DFT results

When monoclinic sodium trifluoroberyllate (NaBeF3) (Cc, no. 9) is calculated with HSE06, the computed band-gap energy is 8.9 eV.
We ran GW (G0W0 from r2SCAN) on cubic cesium potassium antimonide (start: r²SCAN) and found that its computed band-gap energy is 2.2 eV. Measurements on CsK2Sb (Fm-3m) find a band gap of 1.0 eV.
When Cu3Au-type HfPt3 is calculated with r2SCAN, the D_calc is 19.72 g/cm3, the cohesive energy (E_coh) is 7.00 eV atom⁻¹ and the total DOS at the Fermi energy is 0.048 per eV per atom.
We ran r2SCAN+rVV10 on triclinic MgSnF4 (P-1, no. 2) and found that its D_calc is 4.68 g/cm3 and its cohesive energy (E_coh) is 4.61 eV atom⁻¹.
When cubic Ca3Tb2Si3O12 (Ia-3d, no. 230) is calculated with r2SCAN, the volume per atom is 12 Å³ per atom.
We ran r2SCAN, of the electrons alone, at long wavelengths on orthorhombic RuAsP (Pmn21, no. 31) and found that its n_max − n_min is 0.578 and its optical index n is 4.322.
We ran DD-r2SCANH with spin-orbit coupling on RbAuF6 (R-3) and found that its computed band-gap energy is 7.2 eV.
We ran r2SCAN+rVV10 on GeS (Cmcm) and found that its volume per atom is 20 Å³ per atom. When GeS (Pnma) is measured, the volume is 20.48 Å³/atom (diffraction).
When ZnZrNb2O8 (P2) is calculated with r2SCAN+rVV10, the total magnetic moment per atom is 0.0 Bohr magnetons per atom.
We ran r2SCAN+rVV10 on monoclinic vanadium(V) oxide (V2O5) (C2/m, no. 12) and found that its D_calc is 3.33 g/cm3, its energy above the convex hull of competing phases is 47 meV atom⁻¹ and its cohesive energy (E_coh) is 5.90 eV atom⁻¹. In experiments on V2O5 (Pmmn), the cohesive energy is 5.68 eV per atom (atomization enthalpy at 298 K, from measured heats, thermochemical cycle). In experiments on V2O5 (rhombic, Pmmn), the density is 3.357 g/cm³ (291 K).
We ran PBE on orthorhombic NbPdSi (Pnma, no. 62) and found that its computed band-gap energy is 0.0 eV.
We ran r2SCAN on hexagonal HgCd (P6/mmm, no. 191) (wavelength: 633, thickness: 10) and found that its minimum plasma energy over polarizations is 6.54 eV, its spectral reflectance at 633 nm is 65 %, its −Re(ε)/Im(ε) at a wavelength of 633 nm is 0.68, its perceptual lightness L* is 90, its a* is -6 and its color coordinate b* is -3.